Cu1 Sc1 (Pm-3m), on the lattice of ScAg / DFT (PBE) / K_0 42 GPa
Ga1 In1 O3 (R3) / DFT (PBEsol) / K_0 152 GPa
Mo1 O12 Re3 (P4/mmm) / PET-OMAD-S (machine-learned potential) / K_0 239 GPa
CsRb3H2Br2 (I4/mmm) / DFT (PBE) / K_0 11 GPa
ordered AlSe0.5S0.5 (P-6m2) / PET-OMat-S+D3(BJ) (machine-learned potential) / K_0 32 GPa
Ir1 O1 Te1 (P3m1) / DFT (PBE) / K_0 59 GPa
As4 Ge3 (P31c) / MACE-MPA-0 (machine-learned potential) / K_0 39 GPa
Bi1 Te2 Tl1 (R-3m) / DFT (PBE) / K_0 28 GPa
C6 Si5 Sn1 (P3m1) / DFT (PBE) / K_0 192 GPa
AuCu3-type ScIn3 (Pm-3m) / r2SCAN meta-GGA / K_0 64 GPa
CdHg2Te3 (P3m1) / MACE-MPA-0 (machine-learned potential) / K_0 36 GPa
GeS (R3m) / DFT (PBE) / K_0 39 GPa; vs measured: GeS (alpha-SnS type, Pnma): bulk modulus 40.7 GPa
Hf1 O4 V1 (Pc) / PET-OMat-S (machine-learned potential) / K_0 202 GPa
Al2 N1 P1 (R3m) / BLYP / K_0 98 GPa
S1 Se1 Zr1 (P3m1), on the lattice of SnSSe / PBE+D3(BJ) / K_0 31 GPa
Al4PAs2Sb (Pm) / DFT (PBE) / K_0 64 GPa
O4 Si1 Ti1 (F-43m) / AM05 / K_0 115 GPa
simple cubic As / DFT (PBE) / K_0 80 GPa; vs measured: As (R-3m): bulk modulus 59 GPa
Al1 Cr2 O6 V1 (R3) / SevenNet-0+D3(BJ) (machine-learned potential) (remark: not the ground state) / K_0 203 GPa
ordered Sn0.5Ge0.5 (F-43m) / PET-OMAD-S (machine-learned potential) / K_0 49 GPa
S2 Ti1 (Pa-3) / GFN1-xTB (tight binding) / K_0 96 GPa; vs measured: S2 Ti1 (P-3m1): bulk modulus 45.9 GPa
fcc Co / PBE+rVV10L / K_0 221 GPa; vs measured: bulk modulus 187 GPa (fcc)
HgZn3S3Se (P3m1) / DFT (PBEsol) / K_0 68 GPa
CuSnO2 (P4mm) / rev-vdW-DF2 / K_0 35 GPa
ordered Ge0.2Si0.8C (P3m1) / PET-OMat-S (machine-learned potential) / K_0 200 GPa
C5 Si4 Zr1 (I-4) / DFT (PBEsol) / K_0 200 GPa
InN (F-43m) / MACE-MPA-0 (machine-learned potential) / K_0 112 GPa; vs measured: InN (P63mc): bulk modulus 125.5 GPa (powder, x-ray diffraction in a diamond-anvil cell)
ordered In0.5Ga0.5S (P63mc) / PBE+D3 / K_0 37 GPa
Mo1 O6 Re1 (P4mm) / PET-MAD-S 1.6 (machine-learned potential) / K_0 165 GPa
Cu1 Ta1 (R-3m) / PET-OMat-S (machine-learned potential) / K_0 164 GPa
zincblende ZnS / optB88-vdW / K_0 71 GPa; vs measured: bulk modulus 77 GPa (zincblende, low-temperature limit)
antiperovskite Mn3GaC (Pm-3m) / PET-OMat-S (machine-learned potential) / K_0 155 GPa